DFT results

L12 Pt$_3$Pd (same cell size and shape as Pt$_3$Ag) was studied in optB86b-vdW (remark: without LO-TO splitting), where its top optical phonon equals 191 cm⁻¹.

Within r²SCAN, CsCl-type CoSi (Pm-3m) (+1% uniaxial strain along [001], other dimensions held) (remark: without LO-TO splitting) is found to have a top optical phonon of 285 cm⁻¹. In experiments on unstrained CoSi (P213), the highest zone-centre phonon is 420 cm⁻¹ (single crystal, infrared reflectivity).

Within optPBE-vdW, GaCl (#12) (shear strain of +1.2% between the [100] and [010] directions) (remark: without LO-TO splitting) is found to have a top optical phonon of 298 cm⁻¹.

La$_3$LuLi$_4$O$_4$ (#107) was studied in r²SCAN (remark: without LO-TO splitting), where its top optical phonon equals 534 cm⁻¹.